Simulation summary

NiAs-type TiSb by r2SCAN -> volume per atom 22.1 A^3/atom; vs experiment: volume 22.91 Å³/atom (diffraction)